How well do first-principles methods describe C20H14N2 (P-1)?

### Volume
| source | value | notes |
|---|---|---|
| r2SCAN+rVV10 | 9.79 Å³/atom | calculated |
| measured | 10.50 Å³/atom | 173 K, diffraction |